Compound & Space group & Case & measured & Method & Remark & Result \\
\hline
AgMgGaF₆ & P-31c & for T = 300 K & - & r²SCAN & - & intragranular κ_lat along the a axis (grain size 100 nm) 2.1 W/m·K; lattice thermal conductivity along the b axis within a single 100 nm grain 2.1 W/m·K; κL along c in a single 100 nm grain 0.95 W/m·K \\
Zn₂SnSiAs₄ & I-42m & for T = 300 K & - & r²SCAN & - & upper cut-off frequency enclosing 50% of the integrated spectral thermal conductivity κ(ω) for 100 nm grains 65 cm⁻¹; upper cut-off frequency enclosing 90% of the integrated spectral thermal conductivity κ(ω) for 100 nm grains 157 cm⁻¹ \\
BaAlF₆ & R-3m & - & - & r²SCAN & - & mean Ba on-site force constant 65 N/m; mean Al on-site force constant 253 N/m; mean F on-site force constant 103 N/m \\
FeSi2 & P4/mmm & - & FeSi2 (Cmce): linear thermal expansion coefficient 6.7 10⁻⁶/K (298 K), linear thermal expansion coefficient 7.7 10⁻⁶/K (polycrystal, 273 K, dilatometry) & r²SCAN & - & αa (300 K) 18.3 ppm/°C; coefficient of linear thermal expansion (CLTE) parallel to b at room temperature 18.3 ppm/°C; axial thermal expansivity αc at room temperature 2.0 ppm/°C \\
SnNbMoO₆ & P4₂nm & - & - & r²SCAN+U & - & Sn RMS displacement per axis at 298 K 0.058 Å; Nb RMS displacement per axis at 298 K 0.059 Å; Mo RMS displacement per axis at 298 K 0.055 Å; O RMS displacement per axis at 298 K 0.075 Å \\
ZnS & P3m1 & at 600 K & - & r²SCAN & - & phonon thermal conductivity (κph) 10 W/m·K; κ_lat without phonon-isotope scattering 11 W/m·K; lattice thermal conductivity at a grain size of 100 nm 5.6 W/m·K; lattice contribution to the thermal diffusivity 5.0 mm²/s; heat capacity at constant volume (Cv) 2.06 MJ/(m³ K); anharmonic phonon linewidth as a percentage of phonon frequency (weighted by heat capacity) 4.0 \\
double perovskite NaGdMgWO₆ & - & - & - & r²SCAN & - & root-mean-square displacement of magnesium atoms along a at 298 K 0.071 Å; rms vibrational amplitude of Mg in the b direction at 298 K 0.070 Å; √⟨u_c²⟩ of Mg at 298 K 0.069 Å; root-mean-square displacement of tungsten atoms along a at 298 K 0.056 Å; rms vibrational amplitude of W in the b direction at 298 K 0.056 Å; √⟨u_c²⟩ of W at 298 K 0.057 Å \\
Ti₅P₃ & P6₃/mcm & - & - & r²SCAN & - & Ti RMS displacement per axis at 298 K 0.072 Å; P RMS displacement per axis at 298 K 0.069 Å \\
Bi₁₄O₂₀(SO₄) & Cm & - & - & HSE06 & - & high-frequency dielectric constant 4.77; RI 2.18; Δn 0.027; reflectivity below the band gap 0.138; electronic polarizability 87.1 Å³ per formula unit \\
hexagonal tantalum disilicide & - & - & plasma energy 2.6 eV (Drude fit to optical constants), plasma energy 2.6 eV (optical) & r²SCAN & - & plasma energy ħω_p along a 3.4 eV; plasma frequency ωp along c 4.2 eV \\
GeB₄O₇ & Pmn2₁ & - & - & r²SCAN & - & mean longitudinal optical phonon energy 84 meV \\
SrF₄ & C2/m & electron transport & - & HSE06 + SOC & The electrons are so heavy that they may hop rather than move in bands, which the calculation assumes & Seebeck coefficient at 900 K and a carrier concentration of 1e+18 cm⁻³ -900 μV K⁻¹; Seebeck coefficient at 900 K and a carrier concentration of 1e+19 cm⁻³ -702 μV K⁻¹; Seebeck coefficient at 900 K and a carrier concentration of 1e+20 cm⁻³ -503 μV K⁻¹; Seebeck coefficient at 900 K and a carrier concentration of 1e+21 cm⁻³ -302 μV K⁻¹ \\
SrEr2O4 & Pnma & at 300 K & - & r²SCAN & - & median heat-carrier MFP 30 nm; median heat-carrier speed 2.6 km s⁻¹; median relaxation time τ of the heat carriers 10 ps \\
scheelite-type calcium molybdate & I4₁/a & - & - & r²SCAN & - & phonon-induced slope of Eg(T) at room temperature without thermal expansion -0.90 meV/K; zero-point vibrational correction to the bandgap without lattice expansion -636 meV; electron-phonon renormalization of the band gap at room temperature (fixed lattice) -777 meV \\
Sc₃NiC₄ & Immm & - & - & r²SCAN & - & dω_max/dP 3.5 cm-1/GPa; mode Grüneisen parameter of the highest-frequency phonon 0.63; minimum Grüneisen coefficient of vibrational modes with wavenumbers of at least 50 cm-1 0.59; bulk modulus 184 GPa \\
KAgTe & P63/mmc & at 300 K & - & r²SCAN+rVV10 & - & cubic force at classical thermal amplitudes (% of harmonic) 28; percentage of the inverse lifetime of heat-carrying phonons due to four-phonon collisions 18; coherence contribution to lattice thermal conductivity in percent 5 \\
Ag2Cr2O7 & P-1 & holes & - & HSE06 + SOC & - & Seebeck coefficient at 600 K and a carrier concentration of 1e+18 cm⁻³ 767 μV K⁻¹; Seebeck coefficient at 600 K and a carrier concentration of 1e+19 cm⁻³ 569 μV K⁻¹; Seebeck coefficient at 600 K and a carrier concentration of 1e+20 cm⁻³ 370 μV K⁻¹; Seebeck coefficient at 600 K and a carrier concentration of 1e+21 cm⁻³ 173 μV K⁻¹ \\
potassium hexafluororhenate(IV) (K₂ReF₆) & P-3m1 & - & - & r²SCAN and HSE06 & - & static dielectric constant κ 6.5 \\
BaTmFe₄O₇ & P2₁ & - & - & r²SCAN+U and HSE06 & - & longitudinal piezoelectric e constant maximised over direction 0.85 C/m2; highest longitudinal piezoelectric charge constant d 9.6 pC/N; maximum shear piezoelectric coefficient d 18.4 pC/N; magnitude of dh 0.1 pC/N; maximum longitudinal piezoelectric voltage coefficient 64.2 mV m/N; max. coupling kt² 2.8 % \\
potassium thiotellurite (K₂TeS₃) & P2₁/c & - & - & r²SCAN+rVV10 & - & root-mean-square displacement of sulfur atoms along a at 298 K 0.163 Å; rms vibrational amplitude of S in the b direction at 298 K 0.172 Å; √⟨u_c²⟩ of S at 298 K 0.149 Å \\
KNa₂AuO₂ & Pnnm & electron transport & - & HSE06 + SOC & - & Seebeck coefficient at room temperature and a carrier concentration of 1e+18 cm⁻³ -629 μV K⁻¹; Seebeck coefficient at room temperature and a carrier concentration of 1e+19 cm⁻³ -432 μV K⁻¹; Seebeck coefficient at room temperature and a carrier concentration of 1e+20 cm⁻³ -242 μV K⁻¹; Seebeck coefficient at room temperature and a carrier concentration of 1e+21 cm⁻³ -84 μV K⁻¹ \\
AlMoO4 & Cmmm & - & - & r²SCAN+U & - & phonon free energy at 50 K 80 meV atom⁻¹; phonon free energy at 100 K 79 meV atom⁻¹; phonon free energy at 200 K 74 meV atom⁻¹; phonon free energy at 298 K 62 meV atom⁻¹; phonon free energy at 600 K -7 meV atom⁻¹; phonon free energy at 1000 K -152 meV atom⁻¹ \\
α-beryllium iodide & Ibam & electron transport & - & HSE06 + SOC & - & Seebeck coefficient at room temperature and a carrier concentration of 1e+18 cm⁻³ -533 μV K⁻¹; Seebeck coefficient at room temperature and a carrier concentration of 1e+19 cm⁻³ -336 μV K⁻¹; Seebeck coefficient at room temperature and a carrier concentration of 1e+20 cm⁻³ -148 μV K⁻¹; Seebeck coefficient at room temperature and a carrier concentration of 1e+21 cm⁻³ -38 μV K⁻¹ \\
BaAlRuO6 & P312 & - & - & r²SCAN and HSE06 & - & high-frequency dielectric constant 4.52; ionic dielectric constant 9.96; RI 2.13; Δn 0.232; reflectivity below the band gap 0.130; electronic polarizability 16.2 Å³ per formula unit \\